crystal; symmetry; case; functional; remark; result; experiment
Sn3PI3; R3m; -; r2SCAN+rVV10; -; "density ρ 4.98 g cm⁻³; E_hull (compound itself excluded from the hull) 123 meV per atom; cohesive energy Ec 2.85 eV per atom"; -
intermetallic NbBe; Cmcm; -; phonons alone in PBEsol, at 300 K; -; electron mean free path at room temperature 2.8 nm; -
HfTi2N3 (hafnium titanium nitride); P-3m1; -; DFT-r2SCAN; -; volume 10.2 A^3/atom; -
RbAuH2 (rubidium gold hydride); I4/mcm; -; DFT-HSE06; -; computed energy gap 2.15 eV; -
MgReCO6; P-1; -; DFT-r2SCAN; -; computed smallest direct gap 3.95 eV; -
KLi3F4 (potassium lithium fluoride); P4mm; treated as non-magnetic; r2SCAN+U; -; enthalpy of formation -3.00 eV per atom; -
lithium scandate (LiScO2); I41/amd; -; DFT-r2SCAN; -; volume 10.2 A^3/atom; -
intermetallic CuAl; Pm-3m; -; DFT-PBEsol; -; enthalpy of formation -0.16 eV per atom; CuAl (η2, C2/m): formation enthalpy -0.207 eV/atom
Li2PtSi; P63/mmc; -; r2SCAN, for the best-conducting or the mean polarisation; above a zero of ε1 at 4.55 eV that is too damped to count; Epl of the lowest plasmon mode (best-conducting or average polarization) 9.71 eV; -
SrAlGe (strontium aluminum germanide); P-6m2; -; DFT-r2SCAN; -; enthalpy of formation -0.56 eV per atom; -
KNa5H4F2; P-3m1; -; the Bethe-Salpeter equation (on r2SCAN's bands); -; "Bethe-Salpeter binding energy Eb of the first singlet exciton 1.245 eV; energy separation from S1 to the first bright excitonic state 70 meV; energy difference ΔE between the first non-dark singlet state and the lowest singlet state 70 meV; E(S1) − E(T1) 503.7 meV"; -
chromium trioxide (CrO3); Cmcm; -; r2SCAN+rVV10; -; "density ρ 2.93 g cm⁻³; E_hull (compound itself excluded from the hull) 68 meV per atom; cohesive energy Ec 4.71 eV per atom"; CrO3 (Ama2): density 2.8 g/cm³, cohesive energy 1733.6 kJ/mol (298.15 K, atomisation enthalpy at 298 K)
SrAuSi3; I4mm; -; DFT-r2SCAN; -; enthalpy of formation -0.37 eV per atom; -
YInP2Se6; P21; -; DFT-r2SCAN; -; enthalpy of formation -0.72 eV per atom; -
Sr2HfZrO6; P21/m; -; DFT-r2SCAN; without LO-TO splitting; top zone-centre optical mode 800 cm-1; -
Y2MgCBr4; R-3m; temperature: 300; r2SCAN+rVV10; -; "highest directional κL at room temperature (r2SCAN+vdW) 7.5 W/mK; directionally averaged lattice thermal conductivity κl at room temperature for a monoisotopic composition (Peierls–Boltzmann equation, r2SCAN) 5.21 W/mK; four-phonon scattering rate of heat-carrying phonons normalized to their total rate at room temperature (Boltzmann equation, r2SCAN functional) 7 %; Λ at κ_cum/κL = 0.5 (r2SCAN phonon BTE, 300 K) 20.0 nm"; -
arsenic trisulfide (As2S3); P21; -; DFT-HSE06; -; computed smallest direct gap 2.56 eV; As2S3 (phase not stated): smallest direct gap 2.9 eV (single crystal, optical absorption and reflectivity)
Pd3AuTl2Se (palladium gold thallium selenide); I4/mmm; -; r2SCAN+rVV10; -; volume 19.6 A^3/atom; -
chromium(III) fluoride (CrF3); R-3c; -; r2SCAN+rVV10; -; total magnetic moment per atom 0.00 Bohr magnetons per atom; -
LuB2C; Pbam; -; r2SCAN+rVV10; -; enthalpy of formation -0.65 eV per atom; -
Au2Sb4Te3; P-3m1; -; DFT-r2SCAN; -; "hyperbolic window width ΔE 0.00 eV; chroma √(a*² + b*²) 0.00; lightness in CIE L*a*b* colour space 94; a* 0.00; CIELAB b* 0.00; smallest principal plasma frequency ħω_p 5.17 eV"; -
Mn8Be3B6; Cmmm; -; DFT-PBEsol; -; "average linear CTE at room temperature from full quasi-harmonic PBEsol calculations 6.8 10⁻⁶/K; proportion of the positive thermal expansion contribution cancelled by negative-Grüneisen phonons at room temperature in PBEsol 0.0 %"; -
Sr2HfSnO6 (strontium hafnium tin oxide); R-3; -; DD-r2SCANH with spin-orbit coupling; -; computed energy gap 7.22 eV; -
cadmium aluminum selenide (CdAl2Se4); Fd-3m; -; DFT-HSE06; -; "computed smallest direct gap 2.47 eV; density ρ 5.01 g cm⁻³; E_hull (compound itself excluded from the hull) 46 meV per atom"; "density 5.13 g/cm³ (spinel, calculated from X-ray cell; phase made at 4.5 GPa and 400 C); CdAl2Se4 (I-4): band gap 3.08 eV (13 K, optical energy gap)"
delafossite copper gallium oxide; R-3m; -; r2SCAN, averaged at 300 K; -; avg. mh* 2.02 m0; -
K2PtAs2 (potassium platinum arsenide); Cmcm; -; DFT-r2SCAN; -; enthalpy of formation -0.62 eV per atom; -
KTlWO4 (potassium thallium tungsten oxide); C2/m; -; r2SCAN+rVV10; -; volume 18.4 A^3/atom; -
intermetallic Ti6RuPb2; P-62m; -; DFT-r2SCAN; -; enthalpy of formation -0.20 eV per atom; -
Y4Ga2Te3 (yttrium gallium telluride); P-3m1; -; r2SCAN+rVV10, from the optical spectrum; -; Drude plasma frequency 3.41 eV; -
elpasolite Rb2NaErF6; -; -; DFT-HSE06; 4f levels left out; computed energy gap 8.89 eV; -
cadmium hydroxide (Cd(OH)2); Cmc21; -; r2SCAN+D4; -; enthalpy of formation -1.16 eV per atom; Cd(OH)2 (hexagonal, P-3m1): formation enthalpy -560.7 kJ/mol (298 K)
Zr3Bi; Pm-3n; -; DFT-r2SCAN; -; total magnetic moment per atom 0.00 Bohr magnetons per atom; -